We ran PET-OMat-S (machine-learned potential) on Heusler LuCu$_{2}$In (space group Fm-3m) and found that its average volume per atom is 17.4 Å³/atom. In experiments on it, the volume is 17.24 Å³/atom (diffraction).
When HfSi (space group P63/mmc) is calculated with GGA-PBEsol, the electronic density of states near the Fermi level (within about 0.2 eV) is 0.341 states/eV per atom.
We ran GGA-PBE on W$_{2}$MoSi$_{6}$ (space group C2/m) and found that its E$_{f}$ is -0.38 eV atom⁻¹.
We ran GGA-PBEsol on ordered Cs$_{0.25}$Rb$_{0.75}$H (space group Pm-3m) and found that its longitudinal sound velocity v$_{l}$ (polycrystalline) is 2.781 km/s, its v$_{t}$ (polycrystal) is 1.688 km/s and its elastic Debye temperature θ$_{D}$ is 184.2 K.
When CoNiAl$_{2}$ (space group P4/mmm) is calculated with PET-OMat-S (machine-learned potential), the Voigt–Reuss–Hill shear modulus is 66.88 GPa, the Young's modulus (Voigt–Reuss–Hill average) is 176.5 GPa, the E$_{mix}$ (ref. CoAl and NiAl, both Pm-3m) is 16.55 meV atom⁻¹, the Voigt-Reuss-Hill Poisson ratio ν$_{VRH}$ is 0.319, the longitudinal sound velocity v$_{l}$ (polycrystalline) is 6.472 km/s and the v$_{t}$ (polycrystal) is 3.335 km/s.
When Ge4S2TeSe (space group Pm) is calculated with DFT-LDA, the reciprocal of the direction-averaged inverse hole effective mass is 0.419 m0, the Voigt–Reuss–Hill shear modulus is 22.60 GPa, the Young's modulus (Voigt–Reuss–Hill average) is 56.88 GPa, the highest zone-center phonon frequency of the computed cell is 305.9 cm-1 and the Voigt-Reuss-Hill Poisson ratio ν$_{VRH}$ is 0.259.
When ordered Sn$_{0.5}$Ge$_{0.5}$O$_{2}$ (space group Cmmm) is calculated with WC, the average volume per atom is 11.1 Å³/atom.
When a Vac$_{\mathrm{Se}}^{0}$ center (3-fold site) in a sheet of ordered Sb$_{2}$S$_{0.5}$SeTe$_{1.5}$ (20-site supercell) is calculated with GGA-PBEsol, the thickness between the outermost atoms is 7.234 Å, the mean radial displacement of the defect's first coordination shell (positive outward) is -0.034 Å and the maximum host-atom displacement Δr$_{max}$ is 0.120 Å.
When the (11-20) surface of Sc$_{2}$O$_{3}$ (space group R-3) (8.1 Å thick film) is calculated with GGA-PBEsol, the mean nearest-neighbour (NN) spacing is 2.013 Å, the film thickness t from the outermost nuclear positions is 6.922 Å and the minimum nearest-neighbour distance is 1.925 Å.
We ran DFT-LDA on a free-standing 2D crystal of ZrSnS$_{4}$ (space group C2/m) (3 ML) and found that its E$_{vac}$ − E$_{CBM}$ is 6.59 eV.
When the (11-20) surface of Ta$_{2}$CS (space group R-3m) (8.1 Å thick film) is calculated with GGA-PBEsol, the vacuum work function is 4.13 eV.
When CdMnS2 (space group Pmn21) is calculated with GGA-PBEsol, the reciprocal of the direction-averaged inverse hole effective mass is 0.241 m0 and the largest local spin magnetic moment μ$_{spin}$ is 4.247 μB.
We ran GGA-PBE on the (001) surface of NaCl-type ScS (10.3 Å thick film) and found that its vacuum work function is 2.79 eV.
When a Zn$_{\mathrm{In}}$ center (site 2 of 2) in ordered In$_{0.4}$Ga$_{0.2}$Al$_{0.4}$As (space group Cm) (site fraction 1/6) is calculated with r2SCAN+rVV10, the calculated max. energy gap near E$_{F}$ is 0.654 eV and the calculated electronic gap between occupied and empty levels is 0.000 eV.
We ran DFT-LDA on the (100) surface of B$_{3}$N$_{2}$As (space group C2/m) (10.8 Å thick film) and found that its vacuum work function is 5.12 eV.
We ran GGA-PBEsol on the (100) surface of Au3CuSn4 (space group C2/m) (5.4 Å film) and found that its electronic density of states near the Fermi level (within about 0.2 eV) is 0.484 states/eV per atom.